Simulation summary

We ran PBE on monoclinic aluminum niobate (under biaxial strain of +3% in the (100) plane) (remark: doubtful) and found that its m$_h$* (harmonic average over directions) is 3.498 m_0.
When SnSi3O8 (space group P-4m2) is calculated with revPBE+D3 (remark: doubtful), the m$_h$* (harmonic average over directions) is 2.148 m_0.
We ran LAK on cubic KPbCl$_3$ and found that its m$_h$* (harmonic average over directions) is 0.247 m_0, its modulus of rigidity (Hill average) is 7.80 GPa, its Young's modulus E in the Hill approximation is 21.11 GPa, its elastic modulus C$_{11}$ is 56.67 GPa and its elastic modulus C$_{12}$ is 7.66 GPa.
We ran WC on BaAg2SnS4 (space group I222) (-0.5% biaxial strain in the (001) plane) and found that its m$_h$* (harmonic average over directions) is 0.424 m_0.
We ran rev-vdW-DF2 on P$_4$S$_5$ (tetraphosphorus pentasulfide) (space group P2$_1$/m, no. 11) (remark: doubtful) and found that its m$_h$* (harmonic average over directions) is 1.712 m_0.
When InGa2Al3N6 (space group P3m1) (-1% uniaxial strain along [0001]) is calculated with PBEsol, the m$_h$* (harmonic average over directions) is 0.761 m_0, the E$_{strained}$ − E$_{unstrained}$ is 1.176 meV atom⁻¹ and the σ (uniaxial, tension positive) is -3.118 GPa.
When W$_2$MoO$_9$ (space group Cmmm, no. 65) (under biaxial strain of +2% in the (010) plane) is calculated with PBE (remark: doubtful: the gap is so narrow that the bands may be inverted), the m$_h$* (harmonic average over directions) is 1.989 m_0.
When YSc$_2$InN$_4$ (space group I4/mmm, no. 139) (shear strain of +4.5% between the [110] and [001] directions) is calculated with PBEsol, the m$_h$* (harmonic average over directions) is 0.393 m_0, the E$_{strained}$ − E$_{unstrained}$ is 9.899 meV atom⁻¹ and the shear stress τ is 5.681 GPa.
When TlGaTeSe (space group Ama2, no. 40) is calculated with PBE (remark: doubtful: the gap is so narrow that the bands may be inverted), the m$_h$* (harmonic average over directions) is 0.409 m_0.
We ran GFN1-xTB (tight binding) on W3MoS8 (space group Imm2) (-3% uniaxial strain along [100]) and found that its m$_h$* (harmonic average over directions) is 0.787 m_0, its E$_{strained}$ − E$_{unstrained}$ is 9.617 meV atom⁻¹ and its σ (uniaxial, tension positive) is -6.235 GPa.
Measurements on MoSe2 (P63/mmc) find a hole mass of 0.6 m_e (monolayer, 80 K, micro-ARPES). We ran LDA (VWN) on 3R-molybdenum diselenide and found that its m$_h$* (harmonic average over directions) is 0.893 m_0.
When ScGa$_2$AlSe$_6$ (space group R3, no. 146) is calculated with LDA, the m$_h$* (harmonic average over directions) is 0.789 m_0, the modulus of rigidity (Hill average) is 26.84 GPa, the Young's modulus E in the Hill approximation is 72.29 GPa, the elastic modulus C$_{11}$ is 122.5 GPa and the elastic modulus C$_{12}$ is 65.83 GPa.
We ran PBEsol on a 2D slab of ordered W$_{0.5}$Mo$_{0.5}$Se$_2$ (biaxial in-plane strain ε = +2%) and found that its m$_h$* (harmonic average over directions) is 0.501 m_0, its E$_{strained}$ − E$_{unstrained}$ is 10.62 meV atom⁻¹ and its mean normal membrane stress (tension positive) is 2.730 N/m.
When Ga2S3 (space group Cc) (on the lattice of Ga2Se3) is calculated with LDA (remark: doubtful), the m$_h$* (harmonic average over directions) is 0.785 m_0.
We ran PBE on Mg$_3$CdZn$_2$O$_6$ (space group Pm, no. 6) (remark: doubtful) and found that its m$_h$* (harmonic average over directions) is 0.766 m_0.
When LiCd5O3F5 (space group R3m) (-0.5% biaxial strain in the (0001) plane) is calculated with PBEsol (remark: doubtful), the m$_h$* (harmonic average over directions) is 1.739 m_0.
When In$_2$GaAl$_3$P$_6$ (space group P-4m2, no. 115) (under biaxial strain of -2% in the (110) plane) is calculated with PBEsol, the m$_h$* (harmonic average over directions) is 0.259 m_0, the E$_{strained}$ − E$_{unstrained}$ is 6.494 meV atom⁻¹ and the mean biaxial stress (tension positive) is -2.424 GPa.
When Mg2PbGeO4 (space group Cm) is calculated with rev-vdW-DF2 (remark: doubtful), the m$_h$* (harmonic average over directions) is 1.528 m_0.
When MgZnO2 (space group Cm) (+1.2% uniaxial strain along [010]) is calculated with r²SCAN (remark: doubtful), the m$_h$* (harmonic average over directions) is 0.969 m_0.
When Cd$_5$ZnTe$_6$ (space group P3m1, no. 156) ((11-20) biaxial strain, ε$_∥$ = +2.25%, ε$_⊥$ = 0) is calculated with LDA, the m$_h$* (harmonic average over directions) is 0.133 m_0 and the mean biaxial stress (tension positive) is 2.196 GPa.
When Al3Ta3N8 (space group R-3m) is calculated with PBE, the m$_h$* (harmonic average over directions) is 0.666 m_0.
We ran PBEsol on PbAu$_2$O$_4$ (space group I4$_1$/a, no. 88) (remark: doubtful: the gap is so narrow that the bands may be inverted) and found that its m$_h$* (harmonic average over directions) is 2.170 m_0.
When AlTaO$_4$ (aluminum tantalate) (space group P-4m2, no. 115) (16 GPa) is calculated with r²SCAN (remark: doubtful), the m$_h$* (harmonic average over directions) is 1.112 m_0.
We ran GLLB-SC on MgGeO3 (space group C2/m) (+1.5% uniaxial strain along [100]) (remark: doubtful) and found that its m$_h$* (harmonic average over directions) is 3.628 m_0.
When ordered WS$_{1.5}$Se$_{0.5}$ (space group Cm, no. 8) is calculated with PBE+D3(BJ), the m$_h$* (harmonic average over directions) is 0.680 m_0.
When CdAl2Se4 (space group Fd-3m) (on the lattice of CdCr2Se4) is calculated with PBE, the m$_h$* (harmonic average over directions) is 0.546 m_0, the modulus of rigidity (Hill average) is 26.21 GPa, the Young's modulus E in the Hill approximation is 70.07 GPa, the elastic modulus C$_{11}$ is 87.99 GPa and the elastic modulus C$_{12}$ is 63.30 GPa.
We ran PBEsol on ScGaSi$_2$O$_7$ (space group C2, no. 5) and found that its m$_h$* (harmonic average over directions) is 2.168 m_0.
We ran LDA on a 2D slab of ZrSn$_3$S$_8$ (uniaxial strain ε$_{yy}$ = -1.5%, y in-plane and ⊥ shortest lattice vector) (remark: doubtful: the differences between the cells may be largely numerical noise or rounding) and found that its m$_h$* (harmonic average over directions) is 0.363 m_0.
When ordered Hf$_{0.5}$Zr$_{0.5}$O$_2$ (space group R-3m, no. 166) is calculated with r²SCAN, the m$_h$* (harmonic average over directions) is 0.711 m_0.
In experiments on CuBr (F-43m), the hole mass is 1.4 m_e. When γ-copper(I) bromide is calculated with PBEsol, the m$_h$* (harmonic average over directions) is 0.360 m_0.
When In2GaAlO6 (space group Cm) (-0.8% uniaxial strain along [010]) is calculated with PBE (remark: doubtful), the m$_h$* (harmonic average over directions) is 4.956 m_0.
We ran PBE on K$_2$GeBr$_6$ (space group Fm-3m, no. 225) (remark: doubtful) and found that its m$_h$* (harmonic average over directions) is 1.183 m_0.